Cs3La3Te2S4 (space group P1) | MACE-MPA-0 (machine-learned potential) | E<sub>form</sub> -1.73 eV atom⁻¹
CuPSe (space group Pmn2<sub>1</sub>, orthorhombic) | MACE-MPA-0 (machine-learned potential) (remark: without LO-TO splitting) | ω<sub>max</sub>(Γ) 302 cm⁻¹
Cu<sub>2</sub>MgSiS<sub>4</sub> (space group I-42m, tetragonal), +0.75% biaxial strain in the (001) plane | DFT (r2SCAN) | energy difference ΔE with respect to the unstrained lattice 0.642 meV/atom | ⟨σ<sub>∥</sub>⟩ (tension positive) 0.733 GPa
Li<sub>2</sub>K<sub>2</sub>STe (space group P4mm, tetragonal) | PET-OMAD-S (machine-learned potential) | highest zone-center phonon frequency of the computed cell 397.1 cm⁻¹
CuV<sub>5</sub> (space group Cmmm, orthorhombic) | PET-OMAD-S (machine-learned potential) | E<sub>form</sub> 0.05 eV atom⁻¹
ilmenite-type zinc metasilicate, -2.25% uniaxial strain along [1-100] | DFT (PBEsol) | theoretical E<sub>g</sub> (direct) 4.092 eV
PtTi<sub>3</sub>B<sub>4</sub> (space group Pmmm, orthorhombic) | hybrid DFT (HSE06) | electronic density of states near the Fermi level (within about 0.2 eV) 0.223 states/eV per atom
GaAu<sub>2</sub>Mn (space group Fm-3m, cubic) | DFT (PBEsol) (remark: without LO-TO splitting) | ω<sub>max</sub>(Γ) 172 cm⁻¹
CuNiMn (space group I4mm, tetragonal) | hybrid DFT (HSE06) | frequency of the lowest Γ-point optical mode (negative values denote imaginary frequencies) 193.9 cm⁻¹
Cd<sub>2</sub>SrGe<sub>2</sub> (space group I4/mmm, tetragonal) | MACE-MPA-0 (machine-learned potential) | volume per atom 24.3 Å³ per atom [measured: volume 24.18 Å³/atom (diffraction)]
Ga<sub>2</sub>In<sub>2</sub>SSe<sub>3</sub> (space group Pm, monoclinic), -1% biaxial strain in the (001) plane | r2SCAN+D4 | energy difference ΔE with respect to the unstrained lattice 1.719 meV/atom | ⟨σ<sub>∥</sub>⟩ (tension positive) -1.062 GPa
In<sub>3</sub>SbS<sub>2</sub> (space group Immm, orthorhombic), at 0.5 GPa | SevenNet-0 (machine-learned potential) (remark: doubtful: it relaxed to a cell whose proportions differ from the given one's by over 8%; without LO-TO splitting) | ω<sub>max</sub>(Γ) 198 cm⁻¹
SnCuLa (space group F-43m, cubic) | DFT (PBEsol) | E<sub>form</sub> -0.61 eV atom⁻¹
Ru<sub>2</sub>W<sub>3</sub>NbC<sub>3</sub> (space group P3m1, trigonal) | DFT (PBEsol) | E<sub>form</sub> 0.06 eV atom⁻¹
AlTiSi (space group P-62m, hexagonal) | DFT (PBEsol) | volume per atom 14.8 Å³ per atom
NiRbSbF<sub>6</sub> (space group P3, trigonal) | DFT (PBEsol) | volume per atom 17.4 Å³ per atom